First-principles data

CH5NO2 (Pc), at 2 GPa by rVV10 (remark: without LO-TO splitting) => highest optical phonon frequency at Γ 3168 cm-1
CaNi2AgZn2 (P-3m1) by r²SCAN => enthalpy of formation -0.10 eV/atom
monoclinic Au1 Cs1 K1 P1 (No. 11), under an applied pressure of 2 GPa by HSE06 => calculated min. direct gap 1.378 eV
Mg4IrCu (I422) by HISS => N(E) within ~0.2 eV of EF 0.125 states/eV per atom
tetragonal As6 Ga1 Hf4 Pb1 (No. 121) by PET-OMat-S (machine-learned potential) => V/N 20.0 Å³ per atom
PbZn3S3Te (P3m1) by HSE06 => calculated min. direct gap 1.506 eV, hole effective mass (harmonic mean over directions) 0.352 mₑ
HfTiGe2Si2 (C2) by PBEsol+DMFT => calculated Eg 0.00 eV
monoclinic Cl2 Nb1 Se2 (No. 12) by HSE06+D3 => calculated density 4.525 g/cc, average nearest-neighbor distance ⟨dNN⟩ 2.455 Å, a-axis lattice constant 6.324 Å, length of lattice vector b 11.34 Å, lattice parameter c 7.085 Å, lattice angle β of the conventional cell 111.6 °
tetragonal ScTaO₄ (scandium tantalate) (No. 119) by LDA => bulk modulus B 186 GPa
orthorhombic CrB₄ (chromium tetraboride) (No. 71) by revTPSS => N(E) within ~0.2 eV of EF 0.105 states/eV per atom
cubic Cs2 F6 Na1 Zn1 (No. 225), under an applied pressure of 16 GPa by HSEsol => calculated Eg 0.00 eV
antifluorite lithium sulfide (No. 225) by LDA => enthalpy of formation -1.46 eV/atom [expt.: formation enthalpy = -441.4 kJ/mol (298 K)]
tetragonal Cu1 Ni1 Zr1 (No. 107) by PBEsol => wavenumber of the lowest-lying optical phonon at the Brillouin zone centre (negative if imaginary) 162.0 cm-1
cubic Pd1 Sn1 Zr1 (No. 216), -1% isotropic strain within the (111) plane by r²SCAN => V/N 21.2 Å³ per atom [expt.: unstrained Pd1 Sn1 Zr1 (F-43m): volume = 21.05 Å³/atom (diffraction)]
SnGe (Pmna) by PBEsol (remark: without LO-TO splitting) => highest optical phonon frequency at Γ 260 cm-1
trigonal Bi1 Br6 Cs1 Sr1 (No. 149), -0.8% isotropic strain within the (112̄0) plane by HSE06 => calculated min. direct gap 4.492 eV
monoclinic ordered Sc₂Te₂.₅Se₀.₅ (No. 5) by PET-OMAD-S (machine-learned potential) => G_Hill 24.89 GPa, Hill-averaged Young's modulus 64.38 GPa, highest Γ-point phonon frequency of the simulation cell 268.9 cm-1, formation energy referenced to the R3̄c phases of Sc₂Se₃ and Sc₂Te₃ 9.135 meV atom⁻¹, ν_VRH 0.293, polycrystalline longitudinal elastic wave velocity vl 4.021 km s⁻¹
trigonal S1 Se5 Sn2 W1 (No. 156) by mBEEF => N(E) within ~0.2 eV of EF 0.189 states/eV per atom
CsSbSTe (R3m) by r²SCAN => hole effective mass (harmonic mean over directions) 0.593 mₑ
tetragonal Al2 N1 P1 (No. 115), uniaxial [100] strain of -0.8% by PBEsol (remark: doubtful) => intrinsic resistivity at 300 K 51.3 μΩ-cm
Nb3P2 (P4/mbm) by SOGGA => V/N 14.9 Å³ per atom
CsInCl3 (Fm-3m) by r²SCAN => calculated Eg 1.77 eV [expt.: CsInCl3 (charge-ordered distorted double perovskite, I4/m): optical gap = 2.9 eV (300 K, optical absorbance in diamond anvil cell)]
Zn2SSe (P-4m2) by rSCAN => V/N 21.1 Å³ per atom
InSe (C2/m), -0.75% biaxial strain in the (100) plane by HSE06+D3 => a-axis lattice constant 11.56 Å, length of lattice vector b 4.043 Å, lattice parameter c 5.072 Å, calculated density 5.773 g/cc, average nearest-neighbor distance ⟨dNN⟩ 2.660 Å, minimum distance from In to its nearest neighbors 2.660 Å [expt.: unstrained InSe (phase not stated): density = 5.55 g/cm³]
trigonal Al2 Ga1 P3 (No. 156), -2.4% isotropic strain within the (0001) plane by HSE06+BSE => RI at 589 nm (incl. excitons) 3.220
CsCl-type PdIn, uniaxial [111] strain of +1.5% by HSE06 (remark: without LO-TO splitting) => highest optical phonon frequency at Γ 141 cm-1
tetragonal Ga1 Li2 O4 Sc1 (No. 82) by HSEsol => V/N 11.3 Å³ per atom
rhombohedral Ni1 O6 Sc2 Si1 (No. 148) by HSE06 => calculated density 4.600 g/cc, average nearest-neighbor distance ⟨dNN⟩ 1.866 Å, a-axis lattice constant 5.183 Å, lattice parameter c 12.70 Å, mean nearest-neighbour (NN) distance of scandium for a coordination number of 3 2.041 Å
triclinic ordered CaGaAlSe₁.₅S₂.₅ (No. 1) by PET-OMat-S (machine-learned potential) => V/N 24.6 Å³ per atom
Fr2Cs6Te3Se (Fmm2) by DD-RSH-CAM => calculated Eg 3.45 eV
RbClF (I4/mmm) by PBEsol => effective mass of electrons 1.46 mₑ
tetragonal Ge2 Mg1 Pt1 Sr1 (No. 119) by optB88-vdW => N(E) within ~0.2 eV of EF 0.356 states/eV per atom